Calculated properties

With HSE06@PBE, we obtain for a nanosheet of W2SSe3 (remark: doubtful) an ionization energy of 5.5 eV.

With GW (G0W0 from PBEsol), we obtain for akimotoite (MgSiO3) (R-3) (-2% biaxial strain in the (0001) plane) a computed E_gap of 8.8 eV. When unstrained MgSiO3 (enstatite, Pbca) is measured, the band gap is 8.8 eV (300 K, normal-incidence specular reflectance).

With PBEsol, we obtain for TiVCN (#123) a volume of 9 Å3/atom.

With HSE06@PBE, we obtain for cubic ZnS (strained +1.2% in shear between [001] and [110]) a computed E_gap of 3.4 eV. Measurements on unstrained ZnS (sphalerite, F-43m) find a band gap of 3.67 eV.

Calculations on Ta4NbC5 (#166) (uniaxial strain ∥ [0001]: -3%) with AM05 yield a computed E_gap of 0.0 eV.

Calculations on Cd4ZnTe5 (#44) ((001) biaxial strain, ε = -2%) with bond-order (force field) yield a volume of 32 Å3/atom.

With CHGNet 0.3.0 (machine-learned potential), we obtain for Zr3TiZn8 (#160) (uniaxial strain ∥ [0001]: +2.25%) a volume of 17 Å3/atom.

With LDA, we obtain for Zn2SSe (#160) (remark: doubtful: it includes the strain energy of another functional's geometry) an E_form of -0.8 eV/atom.

With PBEsol+D3(BJ), we obtain for Cu2In3 (#12) (P = 2.5 GPa) an electronic DOS in a window of about ±0.2 eV centered on the Fermi energy of 0.352 states/eV per atom.

With MACE-MPA-0 (machine-learned potential), we obtain for SnGe4Si (#156) (-2.25% biaxial strain in (11-20), no Poisson relaxation) a total energy per atom referenced to zero strain of 12.93 meV atom⁻¹ and an average in-plane stress (tensile positive) of -3.964 GPa.

With PET-MAD-S 1.6 (machine-learned potential), we obtain for cubic perovskite LiTaO3 a volume of 12 Å3/atom. Experiment gives LiTaO3 (R3c) a volume of 10.57 Å³/atom (293 K, diffraction).

With PBEsol, we obtain for Pb2AsTaO6 (#38) (ε = +2% along [001], all other strain components zero) a mean NN distance of 1.956 Å, a minimum first-shell coordination distance d_min of As of 1.792 Å and a largest As–ligand distance in the first coordination shell of 1.792 Å.